- Ca2Rh3Sb (R-3m), on the lattice of Ca2Rh3As: HSE06 hybrid DFT theoretical bandgap 0.00 eV
- HfN₆Y₄Zr (C2/m), -2.4% (001) biaxial strain: DFT (PBEsol) mean atomic volume 12.8 Å³/atom
- CrGa₂Te₄ (P-3m1): rVV10 elastic modulus C13 18.38 GPa, elastic modulus C33 59.44 GPa, elastic modulus C44 9.03 GPa, highest spin magnetic moment among all atomic sites 3.429 Bohr magnetons, Hill-averaged Poisson ratio 0.320
- CoAg3Zn4 (P4/mmm): HSE06 hybrid DFT theoretical bandgap 0.00 eV
- BCu₄P (P4/mmm): DFT (PBEsol) elastic modulus C33 225.2 GPa, elastic modulus C44 70.77 GPa, free-carrier plasma energy averaged over all directions 7.668 eV, ħω_p,ab 7.805 eV, Drude ħω_p (c-axis component) 7.385 eV, ⟨ρλ⟩ (orientational average) 6.919 10⁻¹⁶ Ω m²
- Cl₂Cs₂I₂Sn (I4/mmm): PET-OMAD-S (machine-learned potential) mean atomic volume 41.1 Å³/atom
- fluorite-type CoSi2 (Fm-3m), -3% uniaxial strain along [111]: rVV10 theoretical bandgap 0.00 eV
- C₅Ta₂W₃ (P-6m2), same cell size and shape as W₃Mo₂C₅: r2SCAN-L theoretical bandgap 0.00 eV
- AuGaI₄ (I-4): DFT-LDA theoretical bandgap 1.71 eV
- wurtzite AlN (P6₃mc): r2SCAN meta-GGA mean atomic volume 10.4 Å³/atom [measured: volume = 10.43 Å³/atom (diffraction)]
- Cu2Al2STe3 (C2): r2SCAN+D3(BJ)-ATM electron effective mass 0.22 m₀
- Cd₂CuInSe₄ (Cm): DFT-LDA lowest zone-center optical phonon frequency (negative if imaginary) 36.32 cm-1
- AsRhTe (P2₁3): r2SCAN meta-GGA cell length a 6.202 Å, density ρ 8.503 g/cm3, mean NN distance 2.553 Å [measured: AsRhTe (pyrite type, Pa-3): density = 8.66 g/cm³ (298 K, X-ray density)]
- Ti₄W (R-3m): r2SCAN meta-GGA E_form 0.05 eV per atom
- alpha-quartz O₂Si (P3₂21), at p = 8 GPa: DFT (PBEsol) (remark: without LO-TO splitting) highest Γ-point phonon frequency 1121 cm-1 [measured: O2Si (P3221) at ambient pressure: highest zone-centre phonon = 1157 cm⁻¹ (1.5 K, infrared reflectivity fit)]
- Cu₂GaTi (P6₃/mmc): SevenNet-l3i5 (machine-learned potential) mean atomic volume 14.2 Å³/atom
- AsGa (P4₂/mnm), (001) plane strained biaxially by +3.6%, remaining dimensions unchanged: GFN1-xTB (tight binding) elastic strain energy 22.00 meV atom⁻¹, mean in-plane stress (negative in compression) 3.589 GPa
- Ba₃O₆Ti₂ (I4/mmm): DFT (PBEsol) mean atomic volume 15.3 Å³/atom
- Al₂CuNi (R3m): PET-OMat-S (machine-learned potential) E_form -0.29 eV per atom
- infinite-layer CuO₂Sr (P4/mmm), -0.8% (001) biaxial strain: r2SCAN meta-GGA DOS near EF (about ±0.2 eV) 0.169 states/eV per atom, average Fermi velocity 7.056 10⁵ m/s, elastic strain energy 1.979 meV atom⁻¹, mean in-plane stress (negative in compression) -3.066 GPa
- ZrRh2 (Fd-3m): PBEsol+DMFT long-time d-shell moment in the paramagnet (maximum over sites) 0.049 Bohr magnetons, largest instantaneous d-shell magnetic moment 1.262 Bohr magnetons, quasiparticle mass enhancement 1/Z 1.088
- B1 NY, ε = +3% along [001], all other strain components zero: HSE06 hybrid DFT mean NN distance 2.441 Å, shortest N–neighbor distance in the first coordination shell 2.441 Å, d_max from N to its first coordination shell 2.514 Å
- La₂O₆TiZn (R-3): r2SCAN meta-GGA (remark: without LO-TO splitting) highest Γ-point phonon frequency 721 cm-1
- Co₂CuMnN (P4/mmm): r2SCAN meta-GGA E_form -0.12 eV per atom